DFT results

According to PBEsol, Zn$_2$CdMgTe$_4$ (space group P$\bar{4}$m2) has a calculated band gap of 1.17 eV.

According to r2SCAN, Ta$_2$TiC$_2$ (space group Immm) has a density of 11.33 g/cm³, a mean distance to the nearest neighbour of 2.155 Å, a lattice constant a of 3.131 Å, a lattice constant b of 4.359 Å, a lattice constant c of 9.314 Å and a mean distance from the Ta site to its 4 nearest neighbours of 2.166 Å.

According to PBEsol+SOC, AlCoMn$_2$ (space group F$\bar{4}$3m) (-1% strain applied along the [001] axis) has a calculated band gap of 0.00 eV.

At the PBEsol level, PdSb2 (space group Pnnm) (+2.4% uniaxial strain along [010], other dimensions held) shows a density of states within about 0.2 eV of the Fermi level of 0.401 states/eV per atom, an energy relative to the unstrained cell of 7.407 meV/atom and a uniaxial stress, positive in tension of 4.078 GPa.

At the LDA level, manganese aluminium boride MAB phase (space group Cmmm) (+1% strain applied along the [100] axis) shows a density of states within about 0.2 eV of the Fermi level of 0.654 states/eV per atom, a spin polarisation near the Fermi level of 18.46 % and a largest spin moment on one atom of 0.301 μB. In experiments on unstrained Mn2AlB2 (Cmmm), the ordered moment is 0.71 μB (for Mn, 1.6 K, neutron powder diffraction).

According to r2SCAN, Sn$_3$Pb$_7$ (space group C2/m) (ε$_{biax}$ = +1% in the (001) plane) (remark: without LO-TO splitting) has a highest zone-center phonon of 75 cm-1.

At the optPBE-vdW level, Hg$_2$Li$_2$TeSe (space group C2/m) shows a volume of 27.4 Å³/atom.

According to PBEsol, InAlCd$_4$Sr$_2$Si$_2$ (space group C2) (at p = 0.5 GPa) has a volume of 22.9 Å³/atom.

According to PBEsol+DMFT, Rb3RhF6 (space group R-3) has a calculated band gap of 3.73 eV.

At the r2SCAN level, MgLaNi2Ga2 (space group P-3m1) shows a density of 6.454 g/cm³, a mean distance to the nearest neighbour of 2.604 Å, a lattice constant a of 4.198 Å, a lattice constant c of 7.082 Å and a mean distance from the Ga site to its 4 nearest neighbours of 2.465 Å.

At the PBEsol level, KNaNb2O6 (space group Pm) (remark: without LO-TO splitting) shows a highest zone-center phonon of 848 cm-1.

According to PBEsol, Ga$_3$NiSc$_2$ (space group P3m1) has a formation energy of -0.65 eV/atom.

At the revTPSS level, GaTiHfC (space group P$\bar{3}$m1) shows a density of states within about 0.2 eV of the Fermi level of 0.327 states/eV per atom.

According to HSE06, InAl2P2Sb (space group I-4m2) (at 4 GPa) has a calculated band gap of 1.58 eV.

According to PBEsol, Au$_5$Mn (space group P$\bar{6}$2m) (at p = 3 GPa) (remark: without LO-TO splitting) has a highest zone-center phonon of 180 cm-1.

According to PBEsol, trinickel carbide (space group R$\bar{3}$c) ((10$\bar{1}$0) in-plane biaxial strain of +2%, no out-of-plane cell relaxation) (remark: without LO-TO splitting) has a highest zone-center phonon of 685 cm-1.

At the r2SCAN level, GaInSc$_2$N$_4$ (space group Cmmm) shows a bulk modulus of 200 GPa.

According to MACE-MPA-0+D3(BJ) (machine-learned potential), Pt$_2$TiZrSi$_2$ (space group P$\bar{4}$m2) (ε$_{biax}$ = -1.6% in the (100) plane) has a volume of 17.3 Å³/atom.

At the HSE06 level, aluminium (space group Fm$\bar{3}$m) ([001], [110] shear strain component = +1.12%) shows a density of states within about 0.2 eV of the Fermi level of 0.348 states/eV per atom and a mean Fermi velocity of 15.91 10⁵ m/s.

At the r2SCAN level, CaHSCl (space group P6$_3$mc) shows a density of 1.884 g/cm³, a mean distance to the nearest neighbour of 2.072 Å, a lattice constant a of 4.240 Å, a lattice constant c of 12.29 Å and a mean distance from the Ca site to its 6 nearest neighbours of 2.807 Å.

At the PBEsol+DMFT level, MoPt2-type Pt$_2$V (ε$_{biax}$ = -2.25% in the (010) plane) shows a largest lasting moment of a d shell in the paramagnet of 0.259 μB, a largest instantaneous moment of a d shell of 1.891 μB and a mass enhancement of the quasiparticles of 1.233.

According to HSE06, Ru4PtAl5 (space group P4/mmm) (remark: doubtful: it includes the strain energy of another functional's geometry) has a formation energy of -0.95 eV/atom.

According to PET-OMAD-S (machine-learned potential), LiCu3 (space group Pm-3m) has a formation energy of 0.00 eV/atom.

According to PBEsol, Al$_2$Zn$_2$CaBa (space group P$\bar{3}$m1) has a volume of 24.3 Å³/atom.